DFT results

- Y₂C₃N₆ (space group C2/m): HSE06 calculated minimum direct band gap 3.797 eV
- zinc-blende InSb (space group F-43m), -1.6% biaxial strain in the (110) plane: HSE06 calculated minimum direct band gap 0.405 eV, total energy per atom referenced to zero strain 5.790 meV atom⁻¹, avg. in-plane stress (+ = tension) -1.546 GPa; vs experiment: unstrained InSb (F-43m): band gap 0.16 eV
- ordered AgIn₀.₅Al₀.₅S₀.₅Se₁.₅ (space group P1): HSE06 calculated minimum direct band gap 1.807 eV, median energy of optical transitions 6.324 eV
- InBiSe₂ (space group R3m), +1.5% uniaxial strain along [1-100], other dimensions held: HSE06 calculated minimum direct band gap 0.665 eV, harmonic mean of the directional hole effective masses 0.274 m_e
- Sr₂Nb₂O₇ (strontium pyroniobate) (space group Cmc2₁), -3% biaxial strain in the (001) plane: r²SCAN calculated minimum direct band gap 3.781 eV; vs experiment: unstrained Sr2Nb2O7 (layered perovskite, Cmc21): band gap 3.9 eV
- MgAl₂PbO₆ (space group R3), on the lattice of MgAl2GeO6: HSE06 calculated minimum direct band gap 3.465 eV
- CdI2-type hafnium diselenide: evGW@r2SCAN calculated minimum direct band gap 2.710 eV; vs experiment: smallest direct gap 2.02 eV (1T, reflectivity)
- Cs2Ca2PAs (space group P4mm): PBEsol calculated minimum direct band gap 1.760 eV
- Pb₃Te₂Br₂ (space group C2/m): r2SCAN0 calculated minimum direct band gap 2.434 eV, median energy of optical transitions 4.448 eV
- thortveitite-type indium germanate: PBEsol calculated minimum direct band gap 1.986 eV; vs experiment: band gap 4.43 eV
- MgHF (space group Pmn2₁): GW (G0W0 from PBE) calculated minimum direct band gap 8.018 eV, median energy of optical transitions 12.35 eV
- ordered Sn₀.₅Ge₀.₅O (space group P4/nmm): r2SCAN+rVV10 calculated minimum direct band gap 0.950 eV